Calculated properties

| Crystal | Space group | System | Functional | Result | lab value |
|---|---|---|---|---|---|
| Ca3GeO | No. 74 | +2% uniaxial strain along [100] | TASK | calculated minimum direct band gap 0.839 eV | Ca3GeO (Imma): optical gap = 0.8 eV (from a Tauc plot for a direct gap, at room temperature, by diffuse reflectance, on a pressed powder) |
| Ti3PtS8 | No. 164 | on the lattice of Hf3PtS8 | r²SCAN+D3(BJ) | calculated minimum direct band gap 0.541 eV | - |
| Pb2Zn2S3Te | No. 160 | - | HSE06 | calculated minimum direct band gap 1.365 eV | - |
| molybdenum(VI) oxide (MoO3) | No. 63 | - | HISS | calculated minimum direct band gap 2.441 eV | MoO3 (orthorhombic alpha-MoO3, Pnma): smallest direct gap = 3.2 eV (nanostructure, diffuse reflectance spectroscopy) |
| Li2CdTe2 | No. 11 | at 1 GPa | evGW@r²SCAN | calculated minimum direct band gap 2.074 eV | - |
| Sr2GeS4 | No. 11 | - | GLLB-SC | calculated minimum direct band gap 4.241 eV | - |
| Ag4In4Se5S3 | No. 1 | -2% biaxial strain in the (001) plane | HSE06 | calculated minimum direct band gap 1.359 eV; energy difference ΔE with respect to the unstrained lattice 4.780 meV/atom; average in-plane normal stress (+ tensile, − compressive) -1.320 GPa | - |
| NaBrF2 | No. 166 | at 10 GPa | HSE06 | calculated minimum direct band gap 2.576 eV; hole conductivity effective mass (directional harmonic mean) 0.864 m_0 | - |
| Cs5AuAs2 | R-3m | - | HSE06 | calculated minimum direct band gap 1.774 eV; hole conductivity effective mass (directional harmonic mean) 0.773 m_0 | - |
| Cd4ZnSTe4 | No. 160 | - | HISS | calculated minimum direct band gap 1.518 eV; hole conductivity effective mass (directional harmonic mean) 0.297 m_0 | - |
| PZO (PbZrO3) | No. 99 | - | optB86b-vdW | calculated minimum direct band gap 2.641 eV | - |
| NaLiSc2S4 | No. 156 | -1.5% biaxial strain in the (0001) plane | sX-LDA | calculated minimum direct band gap 3.255 eV | - |
| C22H17N | No. 5 | at 3 GPa | TPSSh | calculated minimum direct band gap 3.445 eV | - |
| KAgTlAlS4 | No. 82 | - | r2SCAN | calculated minimum direct band gap 1.929 eV | - |
| niobium trisulfide-I | - | +0.8% biaxial strain in the (001) plane | HSE06+D3 | calculated minimum direct band gap 1.450 eV; energy difference ΔE with respect to the unstrained lattice 1.153 meV/atom; average in-plane normal stress (+ tensile, − compressive) 1.392 GPa | unstrained NbS3 (type II, P21/m): band gap = 0.38 eV (Peierls gap 2Δ of the charge-density-wave state) |
| AlAsO4 | C2221 | on the lattice of GaAsO4 | MS2 | calculated minimum direct band gap 4.484 eV | - |